First-principles data

* Si3CSn2 (space group No. 156), under biaxial strain of +4.5% in the (0001) plane, other dimensions fixed: LDA DOS near EF (about ±0.2 eV) 0.081 states/eV per atom, ΔE vs. the undeformed cell 45.63 meV atom⁻¹, average in-plane stress (tensile positive) 7.511 GPa
* TaWS4, sheet: PBE DOS near EF (about ±0.2 eV) 0.409 states/eV per atom
* HfZrSe2Te2 (space group No. 164): r2SCAN+D3(BJ) DOS near EF (about ±0.2 eV) 0.210 states/eV per atom
* Sr2AlVO6 (space group No. 123): PBE DOS near EF (about ±0.2 eV) 0.085 states/eV per atom
* ZnIn (space group No. 187), using the CdIn cell parameters: PBEsol+SOC DOS near EF (about ±0.2 eV) 0.488 states/eV per atom, average band velocity magnitude at EF 11.58 10⁵ m/s
* HfWCo2 (space group No. 123): PBE DOS near EF (about ±0.2 eV) 0.946 states/eV per atom, average band velocity magnitude at EF 3.022 10⁵ m/s
* PtNi3Ge4 (space group No. 6), (100)-plane biaxial strain: +2.25%: optB86b-vdW DOS near EF (about ±0.2 eV) 0.373 states/eV per atom
* cubic SRO: PW91 (remark: not the ground state) DOS near EF (about ±0.2 eV) 0.437 states/eV per atom, spin polarisation near the Fermi level -5.74 %, max. atomic spin moment ms 1.215 Bohr magnetons [experiment: SrRuO3 (Pnma): ordered moment = 1.4 μB (for Ru, neutron powder diffraction)]